First-principles data

At the r2SCAN+U level, VAgF7 in #74 shows a volume per atom of 15.7 Å³ per atom. According to r2SCAN meta-GGA, trolleite (Al4P3O15H3) has a formation enthalpy of -2.60 eV/atom. At the r2SCAN+rVV10 level, Mo2KAsTe in #187 shows a bulk elastic modulus of 27 GPa. According to DFT (PBE), LiCrVCl6 in Pnn2 has a formation enthalpy of -1.33 eV/atom. According to r2SCAN+rVV10, PaCCl3 in #2 has a magnetic moment of 0.00 μ_B/atom. According to rev-vdW-DF2, AlGaTe3 in #8 has a theoretical density of 5.01 g/cm^3 and an energy relative to competing phases of 11 meV per atom. At the r2SCAN meta-GGA level, RhLa2Si3 in #191 shows a volume per atom of 21.7 Å³ per atom. According to HSE06 hybrid DFT, Hf2ZnSrO6 in #146 has a calculated direct gap Eg^dir of 5.35 eV. According to HSE06 hybrid DFT, Zn3YN3 in #176 has a calculated energy band gap of 1.50 eV. At the r2SCAN meta-GGA level, SrCaCu in P-62m shows a formation enthalpy of 0.03 eV/atom. At the r2SCAN meta-GGA level, GdCa3SbTe3 in #221 shows a theoretical density of 5.08 g/cm^3, an energy relative to competing phases of 155 meV per atom, a crystal binding energy relative to isolated atoms of 4.08 eV/atom and an electronic density of states at the Fermi level N(EF) of 0.20 per eV per atom. According to a switching path (energies and Berry phases in r2SCAN), potassium acid fluoride (KHF2) in #36 has an intrinsic coercive field of 54.2 MV/cm. According to DFT (PBE), rock-salt VC in Fm-3m has a magnetic moment of 0.00 μ_B/atom. At the DFT (PBE) level, Fe2PrB6 in #51 shows a G-modulus of 163 GPa and a Young's modulus E of 386 GPa. Measurements on NbLaBa2O6 (C2/m) find a volume of 15.61 Å³/atom (300 K, diffraction). According to DFT (PBE), NbLaBa2O6 in #12 has a volume per atom of 16.4 Å³ per atom. At the r2SCAN meta-GGA level, CoW4Si in #97 shows a magnetic moment of 0.13 μ_B/atom. According to r2SCAN+rVV10, Ta3CuS6 in #182 has a volume per atom of 17.5 Å³ per atom. At the HSE06 hybrid DFT level, cubic Tl2SiF6 in Fm-3m shows a magnetic moment of 0.00 μ_B/atom. According to r2SCAN meta-GGA, OsW2B2 in #71 has a theoretical density of 17.05 g/cm^3, an energy relative to competing phases of 69 meV per atom, a crystal binding energy relative to isolated atoms of 7.52 eV/atom and an electronic density of states at the Fermi level N(EF) of 0.35 per eV per atom. According to r2SCAN meta-GGA, Be2Cr in #227 has a G-modulus of 167.7 GPa and a Young's modulus E of 348 GPa. At the r2SCAN+rVV10 level, Au2Se in Pn-3m shows a volume per atom of 27.8 Å³ per atom. Experiment gives NaBH4 (Fm-3m) a bulk modulus of 15 GPa. According to DFT (PBE), sodium tetrahydridoborate (NaBH4) in #166 has a bulk elastic modulus of 19 GPa. At the r2SCAN+U level, Rb2Ni2(SeO3)3 in R3m shows a calculated direct gap Eg^dir of 3.94 eV. At the r2SCAN meta-GGA level, Os2Ta3Si3 in #63 shows a volume per atom of 15.1 Å³ per atom.